We ran HSE06+BSE on trigonal Mg2Cd2Se3Te (space group P3m1, #156) and found that its median optical excitation energy is 4.717 eV.
In the lab, C10HgMn2O10 (P-1) shows a volume of 16.19 Å³/atom (diffraction). When triclinic C10HgMn2O10 (space group P-1, #2) is calculated with rVV10, the V/N is 15 Å³/atom.
When SnBi2PbO6 (space group R3) is calculated with hybrid DFT (HSE06), the calculated energy gap is 3.0 eV.
When SnO (space group Pmn21) (+3.6% shear strain between [001] and [010]) is calculated with r²SCAN+D3(BJ), the ⟨d_NN⟩ is 2.121 Å, the d_min(Sn–first shell) is 2.121 Å and the longest Sn–neighbour distance in the first coordination sphere is 2.134 Å.
When Sr2TaNO3 (space group Immm) (-1.5% biaxial strain in the (001) plane) is calculated with revTPSS, the calculated energy gap is 0.6 eV.
When trigonal TaZrScO6 (space group P-31c, #163) is calculated with DFT (PBEsol), the lowest Γ-point phonon frequency excluding acoustic modes (imaginary reported as negative) is 37.74 cm^-1, the ⟨ε_∞⟩ is 5.220, the directionally averaged long-wavelength refractive index is 2.285 and the birefringence (n_e − n_o) is -0.263.
When hexagonal Ag3Rh2Sc3 (space group P-62m, #189) is calculated with DFT (LDA), the density of states within about 0.2 eV of the Fermi energy is 0.550 states/eV per atom.
When monoclinic PbTi4SiN2 (space group P2/m, #10) is calculated with HISS (remark: without LO-TO splitting), the highest-frequency Γ mode without LO–TO splitting is 655 cm^-1.